Simulation summary

At the HSE06+D3(BJ) level, a Cl-on-S substitution in Sb2SSe2 (R3m, no. 160) (1 in 7) shows a theoretical widest gap near the Fermi level of 0.544 eV and a theoretical gap between filled and empty levels of 0.000 eV. As measured, Sb2SSe2 (alloy, Pnma) has a band gap of 1.25 eV (nanostructure, optical absorption).

At the rVV10 level, an Y-on-Zr substitution in ZrGeSSe3 (Cmc21, no. 36) (1 in 6) shows a substitution energy of -0.11 eV.

At the PBEsol level, the (110) surface plane of AgCu9 (Pmmm, no. 47) (8.3 Å film) shows a surface energy of 1.52 J/m².

At the r²SCAN level, Co2Ni4Al9 (R3) shows a volume of 13.4 Å³ per atom.

At the LAK level, Y7ScO12 (Pm, no. 6) (remark: doubtful: it includes the strain energy of another functional's geometry) shows an energy of mixing from Sc2O3 and Y2O3 in the Pnma structure of 24.19 meV/atom.

According to vdW-DF3-opt2, PtPd2Ag6 (C2/m, no. 12) (remark: doubtful: it includes the strain energy of another functional's geometry) has a formation energy of -0.03 eV per atom.

According to PBEsol, the (110) surface plane of ScCr2Te4 (C2/m, no. 12) (11.3 Å film) has a theoretical band gap of 0.00 eV.

At the PBEsol level, an As-on-Ni substitution (11-fold site) in Ni2Ge (P63/mmc, no. 194) (1 in 24) shows a density of states within about 0.4 eV of the Fermi level of 0.534 states/eV per atom.

At the HSE06 level, Pt substituting for Ag in chalcopyrite AgGaS2 (I-42d) (25% Pt) shows a theoretical widest gap near the Fermi level of 1.137 eV, a theoretical gap between filled and empty levels of 1.137 eV, a net spin moment of the cell of 1 μB and a largest spin moment on one atom of 0.588 μB. As measured, undoped AgGaS2 (I-42d) has a band gap of 2.62 eV (298 K).

At the HSE06+D3(BJ) level, an In-on-Al substitution in Ca2Al2Se5 (P-3m1, no. 164) (1 in 8) shows a theoretical widest gap near the Fermi level of 1.577 eV and a theoretical gap between filled and empty levels of 1.577 eV.

According to r²SCAN, a Br-on-Se substitution in a sheet of CdPSe2S (1 in 12) has a lattice constant a of 6.425 Å, a lattice constant b of 11.41 Å, a height between the outermost atoms of 3.769 Å, a mean distance from the doped site to its nearest neighbour of 2.769 Å and a change in area per atom of 1.411 %.

According to BEEF-vdW, the (11-20) surface of Ti4CuGaN2 (P-6m2) (7.4 Å film) has a work function of 3.43 eV.

According to HSE06, the (100) surface plane of SrSeO3 (P21/m, no. 11) (8.4 Å film) has a theoretical smallest direct gap of 5.353 eV.

At the PET-MAD-S 1.6 (machine-learned potential) level, Ga5N2P2Sb (R3m, no. 160) shows a lowest optical phonon at the zone centre (negative if imaginary) of 50.73 cm⁻¹.

At the mBEEF level, neutral In on the P site in In5GaP4Sb2 (C222, no. 21) (24-atom cell, from the pure elements) (remark: doubtful: it includes the strain energy of another functional's geometry) shows a formation energy of 1.96 eV.

At the r2SCAN+SOC level, a neutral vacant Ta site (site 1 of 3) in Ta5NbW6 (Immm, no. 71) (24-atom cell) shows a density of states within about 0.4 eV of the Fermi level of 0.820 states/eV per atom.

At the r2SCAN+D3(BJ) level, Zr2Sn2PtS10 (P-3m1, no. 164) shows a lattice constant a of 3.636 Å and a lattice constant c of 28.74 Å.

At the SCAN level, a sheet of SbSeCl (P63mc) (1 layer) (remark: doubtful) shows an ionization potential of 6.82 eV.

At the PBEsol level, the (100) surface plane of Pd3Te2 (Cmcm, no. 63) (7.8 Å film) shows a work function of 4.70 eV.

At the LDA level, the (100) surface plane of GeSc2Te4 (I-4m2, no. 119) (8.7 Å film) shows an electron affinity of 4.47 eV.

According to r2SCAN+SOC, a Zr-on-Ti substitution in CaTiSb2 (R-3m, no. 166) (1 in 7) has a density of states within about 0.4 eV of the Fermi level of 0.400 states/eV per atom.

According to PBEsol, the (001) surface plane of In5Sn2Bi4 (P2/m, no. 10) (11.0 Å film) has a theoretical band gap of 0.00 eV.

At the r²SCAN level, the (110) surface plane of Ta3Ru4Al (P4/mmm, no. 123) (6.5 Å film) shows a work function of 4.70 eV.

At the HSE06 level, Ga substituting for Zn (site 2 of 4) in Hg3Zn4Te7 (P1) (1 in 8) shows a theoretical widest gap near the Fermi level of 0.673 eV and a theoretical gap between filled and empty levels of 0.000 eV.

According to PBEsol, ordered LaPt2Ge0.5Si1.5 (P-4m2, no. 115) has a density of states within about 0.4 eV of the Fermi level of 0.510 states/eV per atom.

According to vdW-DF2, the (100) surface plane of RuIn3 (P42/mnm, no. 136) (7.0 Å film) has a work function of 3.94 eV.

According to r²SCAN, a neutral vacant C site in Ti4SiC2Sb (P-6m2, no. 187) (32-atom cell) has a mean outward shift of the defect site's first shell of neighbours of 0.063 Å and a largest shift of a host atom of 0.066 Å.

According to r2SCAN+rVV10, a neutral vacant Ge site (site 6 of 6) in ordered GeS0.375Se0.625 (P1, no. 1) (32-atom cell, from the pure elements) has a formation energy of 1.52 eV.

At the HSE06 level, the (100) surface of Li2SrAsH (Cmcm) (8.4 Å film) shows a theoretical band gap of 2.07 eV.

According to PBEsol, Hg7ZnAsTe7 (Cm, no. 8) (far pair) has a theoretical gap between filled and empty levels of 0.000 eV.

At the PBEsol+DMFT level, ordered TiIn1.5Al1.5 (Pmmm, no. 47) shows a theoretical band gap of 0.00 eV.

At the PBEsol level, Fe5Co3PdNi (P4mm, no. 99) shows a volume of 11.4 Å³ per atom.